{"formula": "Ba2LaRuO6", "sg": "C2/m, no. 12", "xc": "HSE06 hybrid DFT", "computed Eg (direct) [eV]": 2.55}
{"formula": "Ba3In2O5F2", "sg": "I4/mmm, no. 139", "xc": "r2SCAN meta-GGA", "magnetic moment per atom [μB/atom]": 0.0}
{"formula": "La8P4S3", "sg": "C2/m, no. 12", "xc": "r²SCAN+rVV10", "magnetic moment per atom [μB/atom]": 0.0}
{"formula": "AuSn5Se4(114)", "sg": "I4/mmm, no. 139", "xc": "r²SCAN+rVV10", "γ_surf [J/m²]": 0.4}
{"formula": "Cu15Mg8CrO32", "sg": "C2/m", "xc": "r²SCAN+U", "remark": "the magnetic order is undecided", "magnetic moment per atom [μB/atom]": 0.1}
{"formula": "cubic double perovskite Ba2ZnWO6", "xc": "HSE06 hybrid DFT", "ΔEf [eV/atom]": -2.5}
{"formula": "Ca3SbBO3", "sg": "P6_3/mmc, no. 194", "case": "interstitial Ag atom", "xc": "the study of a defect (r²SCAN, against HSE06's band edges)", "ΔHf of the defect at EF = E_VBM + Eg/2 in its most favorable growth limit [eV]": 1.88, "formation energy of the interstitial with the Fermi level at midgap, referenced to the pure element [eV]": 1.88}
{"formula": "Ti3FeNi12", "sg": "P-6m2, no. 187", "xc": "r2SCAN meta-GGA", "ΔEf [eV/atom]": -0.4}
{"formula": "Pd14AgSb", "sg": "I4/mmm, no. 139", "xc": "r2SCAN meta-GGA", "incompressibility [GPa]": 174}
{"formula": "LiInGeO4", "sg": "Pnma, no. 62", "xc": "r2SCAN meta-GGA", "computed band-gap energy [eV]": 3.2}
{"formula": "hexagonal Ni3Sn", "xc": "r2SCAN meta-GGA", "volumetric mass density [g/cc]": 9.77, "cohesion energy [eV/atom]": 4.43, "DOS at EF [per eV per atom]": 0.51}
{"formula": "MnZn15Ge16P32", "sg": "I-4", "xc": "HSE06 hybrid DFT", "computed band-gap energy [eV]": 1.8}
{"formula": "Hf2AlN MAX phase", "sg": "P6_3/mmc, no. 194", "xc": "DFT-LDA", "magnetic moment per atom [μB/atom]": 0.0}
{"formula": "Mn5Fe", "sg": "P-3m1, no. 164", "xc": "r2SCAN meta-GGA", "magnetic moment per atom [μB/atom]": 0.4}
{"formula": "Hf4RuCu", "sg": "P4/mmm", "xc": "r2SCAN meta-GGA", "volumetric mass density [g/cc]": 13.11, "energy relative to competing phases [meV atom⁻¹]": 48, "cohesion energy [eV/atom]": 6.26, "DOS at EF [per eV per atom]": 0.67}
{"formula": "MgCd2ZnTe4", "sg": "I-4, no. 82", "case": "carriers: electrons", "xc": "HSE06 with spin-orbit coupling where it matters, at 300 K", "electron density-of-states effective mass (HSE06) [mₑ]": 0.13}
{"formula": "MgSb4Se7", "sg": "P-3m1, no. 164", "xc": "the study of doping limits (r²SCAN+rVV10, against HSE06's band edges)", "n-type Fermi-level limit below EC [eV]": 0.35}
{"formula": "Ag2Ta4O11", "sg": "R-3c, no. 167", "xc": "HSE06 hybrid DFT", "computed band-gap energy [eV]": 4.2, "experimental value": "band gap 3.9 eV (powder)"}
{"formula": "Sc4SiSe3", "sg": "I4/mmm, no. 139", "xc": "r2SCAN meta-GGA", "volumetric mass density [g/cc]": 4.52, "energy relative to competing phases [meV atom⁻¹]": 3, "cohesion energy [eV/atom]": 5.17, "DOS at EF [per eV per atom]": 0.41}
{"formula": "MnCo5Al4", "sg": "P4/mmm", "xc": "r2SCAN meta-GGA", "incompressibility [GPa]": 183}
{"formula": "In3BiTe", "sg": "P2_1/m, no. 11", "xc": "r²SCAN+rVV10", "ΔEf [eV/atom]": -0.1}
{"formula": "ThRu2B2", "sg": "Fddd", "case": "(111) surface", "xc": "r2SCAN meta-GGA", "r2SCAN molecular adsorption energy of H2O [eV]": -1.12}
{"formula": "ZnAlAsS", "sg": "R3m, no. 160", "xc": "HSE06 hybrid DFT", "ΔEf [eV/atom]": -0.8}
{"formula": "Er2TeSe2", "sg": "Immm, no. 71", "xc": "the study of doping limits (r²SCAN+rVV10, against HSE06's band edges)", "n-type Fermi-level limit below EC [eV]": -0.57, "p-type doping limit above the VBM [eV]": 0.40}